Na3MoCl6 (space group P-31c, no. 163) by r2SCAN+rVV10 → volume 24.2 Å3/atom [measured: volume 25.05 Å³/atom (293 K, diffraction)]